Within r²SCAN, Mg6GeO8 (Fm-3m) (-4.5% biaxial strain in the (001) plane) is found to have a lowest zone-center optical phonon frequency (negative if imaginary) of 202.3 cm-1, a direction-averaged lattice contribution to the thermal conductivity at 300 K of 18.98 W/m-K, a κph(300 K) perpendicular to the c axis of 21.40 W/m-K, a κL,c(300 K) of 14.12 W/m-K and a Tr(κL)/3 at 300 K with zero isotopic mass variance of 19.62 W/m-K.
Cs5AuSOSe (P4mm) was studied in r²SCAN, where its maximum zone-centre vibrational frequency of the computational cell equals 563.2 cm-1.
Within r²SCAN, TaPd2 (Cmcm) (remark: doubtful) is found to have a bulk modulus of 225 GPa.
Within LDA, In2AlP2As (I-4m2) (-1.6% biaxial strain in the (001) plane) is found to have a computed E_gap of 1.00 eV.
Within r²SCAN, CdHgZn2Se4 (Cm) (+2% uniaxial strain along [100], other dimensions held) (remark: without LO-TO splitting) is found to have a highest optical phonon frequency at Γ of 202 cm-1.
Within SevenNet-0 (machine-learned potential), Sr2Ge (Fm-3m) is found to have a bulk modulus of 24 GPa.
rhombohedral BiAlO3 (R3c) (+0.8% biaxial strain in the (11-20) plane) was studied in r²SCAN (remark: without LO-TO splitting), where its highest optical phonon frequency at Γ equals 736 cm-1.
Within HISS, Ga4P2AsSb (Pmm2) is found to have a computed E_gap of 1.51 eV.
Within GGA-PBEsol, InGaAl2O6 (R3m) is found to have a volume per atom of 10.3 Å³/atom.
Zr3Ti3Ge2P (P-62m) was studied in MACE-MPA-0 (machine-learned potential), where its lowest zone-center optical phonon frequency (negative if imaginary) equals 121.1 cm-1.
Within MACE-MPA-0 (machine-learned potential), Ag2CdZrO4 (I-4) is found to have a lowest zone-center optical phonon frequency (negative if imaginary) of 30.68 cm-1.
SrZnO2 (R-3m) was studied in PBEsol+D3(BJ)+U, where its volume per atom equals 17.7 Å³/atom. When SrZnO2 (Pnma) is measured, the volume is 13.90 Å³/atom (diffraction).
SrRhZn (P-6m2) was studied in GGA-PBEsol, where its elastic stiffness coefficient c13 equals 39.24 GPa, its elastic stiffness coefficient c33 equals 66.84 GPa, its elastic stiffness coefficient c44 equals 26.93 GPa, its orientationally averaged unscreened plasma frequency equals 4.485 eV, its ħω_p,ab equals 5.095 eV and its Drude plasma energy ħω_p along the c axis equals 2.902 eV.
Within r²SCAN, Al4N3Sb (Pmm2) is found to have a density of 4.204 g/cm³, a mean nearest-neighbour (NN) spacing of 2.012 Å, a length of lattice vector a of 3.173 Å, a unit cell dimension b of 7.201 Å, a lattice parameter c of 4.697 Å and a mean bond length between the Sb site and its 4 nearest neighbours of 2.641 Å.
Within r2SCAN+rVV10, PbCdBr2I2 (C2/m) is found to have an E_form of -1.10 eV atom⁻¹.
Within LAK, L12 Pt3Mg is found to have a volume per atom of 15.7 Å³/atom. As measured, Pt3Mg (P4/mmm) has a volume of 14.00 Å³/atom (diffraction).